First-principles data

- F2Pb [Fm-3m]: PET-OMAD-S (machine-learned potential) volume 17.1 Å³ per atom [experimental value: volume = 17.38 Å³/atom (diffraction)]
- tetragonal In$_{3}$GaP$_{4}$ [P$\bar{4}$m2]: DFT-LDA volume 23.3 Å³ per atom
- tetragonal GaBP$_{2}$ [P$\bar{4}$m2], (001) biaxial strain, ε = +3%: AM05 volume 16.1 Å³ per atom
- tetragonal TiSiC$_{2}$ [P$\bar{4}$m2], (110) biaxial strain, ε = -1%: DFT (PBEsol) volume 11.5 Å³ per atom
- InAlN2 [R-3m]: BLYP volume 11.3 Å³ per atom
- alpha-BeSO$_{4}$, (001) biaxial strain, ε = +2.4%: DFT-LDA volume 11.6 Å³ per atom [experimental value: unstrained BeSO4 (I-4): volume = 11.59 Å³/atom (diffraction)]
- ZnO, +1.5% [0001] uniaxial strain: MACE-MPA-0 (machine-learned potential) volume 12.5 Å³ per atom [experimental value: unstrained ZnO (P63mc): volume = 11.90 Å³/atom (293 K, diffraction)]
- tetragonal RbN$_{3}$ [P4/mmm], (100) biaxial strain, ε = +3%: r2SCAN+D3(BJ) volume 19.9 Å³ per atom
- Li2ClF [P4/mmm]: LAK volume 12.7 Å³ per atom
- TiNbCN [I41md]: r2SCAN meta-GGA volume 10.4 Å³ per atom
- hexagonal LiBaAs [P6$_{3}$/mmc]: DFT (PBEsol) volume 26.3 Å³ per atom